Computed values

1. ZnTi2N MAX phase, compare: structure: RPBE V_0 (RPBE) 13.57 Å³ per atom, formation energy computed using the RPBE functional -0.935 eV per atom
2. ZnS2 [Pa-3]: r²SCAN magnetic moment per atom 0.00 μB/atom
3. hexagonal Co5Y [#191], double counting: fixed, kelvin: 600: PBEsol+DMFT at 600 K with a fixed double counting, paramagnetic DMFT-calculated electronic gap of the paramagnet 0.0 eV, mass enhancement m*/m from DFT+DMFT 2.2, DMFT Sommerfeld coefficient C_el/T per formula unit 88.5 mJ/(mol K²), largest dynamically screened local magnetic moment along a single axis in the paramagnetic phase (DMFT) 0.8 μ_B, largest unscreened (instantaneous) local moment along one axis within DMFT 1.58 μ_B
4. cubic RuHfTe [#216]: HSE calculated E_g 0.75 eV
5. Hg2ThF6 [Ibam]: r2SCAN+rVV10 density ρ 8.23 g/cc, energy relative to the most stable decomposition products 135 meV per atom, cohesive energy of the solid 4.42 eV per atom
6. (221)-oriented cubic ZnY3 surface [#221]: r²SCAN surface energy 0.85 J/m^2
7. wolframite-type InVO4 [P2/c]: r²SCAN density ρ 5.79 g/cc, energy relative to the most stable decomposition products 57 meV per atom, cohesive energy of the solid 5.30 eV per atom; vs experiment: InVO4 (phase not stated): density 4.61 g/cm³ (crystalline phase)
8. tetragonal RhCo [#123]: r²SCAN magnetic moment per atom 1.51 μB/atom
9. orthorhombic Li2Co2VO8As [#38]: r2SCAN+U largest site-resolved magnetic moment 2.60 μ_B, spontaneous magnetization 0.00 T, energy by which FM order is favored over the best competing order -2.5 meV per magnetic atom
10. hexagonal SnLiAs [#186]: r²SCAN density ρ 4.69 g/cc, cohesive energy of the solid 2.93 eV per atom, total density of states (TDOS) at E_F 0.08 per eV per atom
11. Ti5Be2B4 [Immm]: GGA-PBEsol density ρ 4.26 g/cc, total density of states (TDOS) at E_F 0.38 per eV per atom
12. RaSrI3 [Cmc21]: r2SCAN+rVV10 volume 43.5 Å³ per atom
13. cubic perovskite CaCsH3: r²SCAN density ρ 3.00 g/cc, energy relative to the most stable decomposition products 6 meV per atom, cohesive energy of the solid 2.46 eV per atom
14. orthorhombic Ti2O3F [#38], double counting: fixed, kelvin: 600: PBEsol+DMFT at 600 K with a fixed double counting percentage of magnetic-ion-derived states at the poorer edge of the DMFT gap E_g, reported as 0 if E_g is zero or set by a wide band 0.0 %
15. orthorhombic V2TiSi4Sb2 [#63]: GGA-PBE magnetic moment per atom 0.00 μB/atom
16. orthorhombic RbBrF4 [#38]: r²SCAN density ρ 3.13 g/cc, cohesive energy of the solid 2.64 eV per atom
17. orthorhombic Ni3Sc2B6 [#65]: GGA-PBE K_0 201 GPa
18. cubic In5AgS8 [#216]: DD-r2SCANH with spin-orbit coupling calculated E_g 1.24 eV; vs experiment: In5AgS8 (alloy, Fd-3m): band gap 1.79 eV (300 K, optical absorption edge)
19. hexagonal RuCsO3 [#194]: r2SCAN+rVV10 density ρ 5.19 g/cc, cohesive energy of the solid 4.52 eV per atom
20. CaIrO3-type Al2O3 [Cmcm]: r²SCAN density ρ 4.14 g/cc, energy relative to the most stable decomposition products 293 meV per atom, cohesive energy of the solid 6.16 eV per atom; vs experiment: Al2O3 (phase not stated): density 4 g/cm³ (300 K), cohesive energy 6.386 eV per atom (heats of formation)
21. rhombohedral TiCoF6 [#148]: r2SCAN+U volume 13.1 Å³ per atom
22. orthorhombic PbIrBa5Ge [#69]: r²SCAN calculated E_g 0.00 eV
23. tetragonal Fe2SrSe4 [#87]: r²SCAN ΔE_f -0.92 eV per atom
24. chalcopyrite SnMgP2: HSE06 with spin-orbit coupling calculated E_g 2.13 eV
25. YNi2Ga [P63/mmc]: r²SCAN magnetic moment per atom 0.00 μB/atom
26. W4MnB5 [Cmcm]: r²SCAN (remark: the magnetic order is undecided) magnetic moment per atom 0.24 μB/atom
27. trigonal Bi2B4O6Se3 [#147]: r²SCAN magnetic moment per atom 0.00 μB/atom
28. LuN [Fm-3m]: HSE ΔE_f -1.87 eV per atom; vs experiment: formation enthalpy -339 kJ/mol (rock salt)
29. VF3 [R-3c]: r2SCAN+U+rVV10 ΔE_f -3.19 eV per atom; vs experiment: formation enthalpy -1297 kJ/mol (298.15 K)
30. Nb2In2Pb13S3 [P-6m2]: r²SCAN max. eigenvalue of the ω_p tensor 6.90 eV, RMS Fermi velocity v_F,rms 9.04 10⁵ m/s, resistivity × mean free path (ρλ) 14.9 10⁻¹⁶ Ω m², resistivity–mean free path product along the most favorable axis 10.1 10⁻¹⁶ Ω m², current spin polarization (I_maj − I_min)/(I_maj + I_min) 0.0 %
31. MnTcCl5 [C2/m]: r2SCAN+U+rVV10 ΔE_f -1.19 eV per atom
32. triclinic VAlFe2O6 [#1]: r2SCAN+U largest site-resolved magnetic moment 3.85 μ_B, spontaneous magnetization 0.00 T, energy by which FM order is favored over the best competing order -31 meV per magnetic atom